DFT results

DFT (PBEsol) run on rhombohedral TaHfC₂ (R-3m), Ta_Hf⁰ center, 28-atom cell finished: density of electronic states g(E) within roughly 0.4 eV on either side of the Fermi level = 0.271 states/eV per atom
DFT (PBEsol) run on orthorhombic SnCdO₃ (Pnma), Si_Sn center, 1 in 8 finished: calculated widest gap in the density of states around EF = 0.842 eV, calculated electronic gap between occupied and empty levels = 0.842 eV [observed: undoped SnCdO3 (Pnma): band gap = 3.0 eV (powder)]